formula & space group & functional & cell volume per atom [A^3/atom] & measured \\
\hline
CuSeO$_3$ (copper(II) selenite) & P$\bar{1}$ & r2SCAN & 13.5 & volume 13.20 Å³/atom (diffraction) \\
Y$_2$MgO & R$\bar{3}$m & r2SCAN & 21.4 & - \\